Simulation summary

1. (010)-oriented Ge7C surface in Cm, 7.6-Å-thick slab: PBE+D3 ionization potential 4.63 eV
2. Hf4Se3S5 in Cm, two-dimensional structure, thickness 1 layer: DFT-LDA ionization potential 6.09 eV
3. Si2CGe in P3m1: GGA-PBE lattice constant a 3.466 Å, lattice constant c 5.980 Å, density 3.758 g/cm³, mean distance to the nearest neighbour 2.053 Å, shortest distance between two atoms 1.923 Å
4. monoclinic strontium chromate(VI): GGA-PBEsol calculated widest gap near the Fermi level 2.784 eV, calculated gap between filled and empty levels 2.784 eV [measured: band gap = 2.45 eV (monazite-type, optical absorption)]
5. HfZrO4 in Pmmn, (010) surface, 8.9 Å film: PBE0@PBE ionization potential 6.64 eV
6. Mg3ZnIn2 in P-62m, neutral B interstitial, 36-atom cell: GGA-PBEsol density of states within about 0.4 eV of the Fermi level 0.384 states/eV per atom
7. half-Heusler SnPtTi: MACE-MPA-0 (machine-learned potential) volume 20.1 Å³/atom [measured: volume = 19.48 Å³/atom (diffraction)]
8. (110)-oriented SnPbTe2 surface in P4/mmm, 19.4-Å-thick slab: RPBE (remark: doubtful: it includes the strain energy of another functional's geometry) surface energy -0.08 J/m2
9. (11-20)-oriented Sc2CS surface in P3m1, 5.6-Å-thick slab: GGA-PBEsol calculated band gap 1.06 eV
10. Mo2ZrHfSi2 in Pmc2_1: rev-vdW-DF2+U density of states within about 0.4 eV of the Fermi level 0.413 states/eV per atom
11. InAlN2 in P3m1, (11-20) surface, 8.3 Å film: GGA-PBEsol ionization potential 5.33 eV
12. delta-Ni2Al3 in P-3m1, (0001) surface, 14.8 Å film: GGA-PBE mean distance to the nearest neighbour 2.440 Å, distance between the film's outermost nuclei 13.19 Å, shortest distance between two atoms 2.432 Å
13. Si3As4 in P-43m: DFT-LDA calculated widest gap near the Fermi level 0.215 eV, calculated gap between filled and empty levels 0.215 eV
14. NiPtFe2 in Pmmm: GGA-PBE density of states within about 0.2 eV of the Fermi level 0.593 states/eV per atom, mean Fermi velocity 4.392 10⁵ m/s, spin polarisation near the Fermi level -46.37 %, largest spin moment on one atom 2.753 μB
15. MgSn2Br6 in P-31m, (10-10) surface, 12.3 Å film: GGA-PBEsol mean distance to the nearest neighbour 2.714 Å, distance between the film's outermost nuclei 10.01 Å, shortest distance between two atoms 2.561 Å
16. HfSiC2 in R3m, neutral Si vacancy, 28-atom cell, from the pure elements: GGA-PBE (remark: doubtful: it includes the strain energy of another functional's geometry) formation energy 6.82 eV
17. TaSi5C6 in P3m1: PET-OMAD-S (machine-learned potential) bulk modulus 209 GPa
18. Ga5P3AsSb in Cm, neutral vacancy on the P sublattice (site 2 of 3), 30-atom cell, chemical potentials of the pure elements: GGA-PBEsol (remark: doubtful) formation energy 3.26 eV
19. (11-20)-oriented FeCo surface in P-6m2, 7.3-Å-thick slab: GGA-PBEsol work function 4.18 eV
20. TiPtCuAl3 in Amm2, (010) surface, 3.7 Å film: GGA-PBEsol density of states within about 0.2 eV of the Fermi level 0.736 states/eV per atom
21. BiSbSeTe2 in R3m, two-dimensional structure, thickness 1 layer: revPBE+D3(BJ) (remark: doubtful) ionization potential 5.12 eV
22. Ba6SiGeO10 in I-42m: rigid-ion Morse (force field) shear modulus (Hill average) 35.46 GPa, Young's modulus (Hill average) 89.19 GPa, highest zone-centre vibration of the computed cell 892.1 cm⁻¹, energy of mixing from Ba3SiO5 and Ba3GeO5 in the I4/mcm structure 2.149 meV/atom, Poisson's ratio (Hill average) 0.258, longitudinal speed of sound in a polycrystal 4.336 km/s
23. (110)-oriented rock salt scandium(III) nitride surface, 9.6-Å-thick slab: optB88-vdW (remark: doubtful: it includes the strain energy of another functional's geometry) surface energy 2.95 J/m2
24. Sn2Si3Ge5 in R3m, Ga substituting for Sn (site 2 of 2), 25% Ga: r²SCAN (remark: doubtful: two programs disagree under PBEsol) lattice constant c 50.17 Å
25. GaAlO3 in Cm, Cl substituting for O (next to 1 Al and 2 Ga), 1 in 18: GGA-PBE substitution energy 5.50 eV
26. In6Te5S in Cm: PBE+D3(BJ) volume 29.6 Å³/atom
27. Cr2S3 in R-3, neutral Cr vacancy (site 3 of 3), 30-atom cell, Cr-rich: GGA-PBEsol formation energy 3.01 eV
28. MnC2O6 in P21/c, sheet, 2 layers: PBE+D3(BJ) ionization potential 8.43 eV
29. (10-10)-oriented carborundum surface in P6_3/mmc, 9.9-Å-thick slab: DFT-LDA (remark: doubtful: it includes the strain energy of another functional's geometry) surface energy 3.47 J/m2 [measured: SiC (hexagonal, P63mc): mean surface energy = 3 J/m²]
30. TiCa2GeN4 in I-4: DFT-LDA electron effective mass 1.05 m_e
31. ZrTiO4 in Pmc21, neutral Ti vacancy, 24-atom cell: GGA-PBEsol mean outward shift of the defect site's first shell of neighbours 0.324 Å, largest shift of a host atom 1.122 Å
32. Hg2CdSTe2 in P3m1: PET-MAD-S 1.6 (machine-learned potential) bulk modulus 43 GPa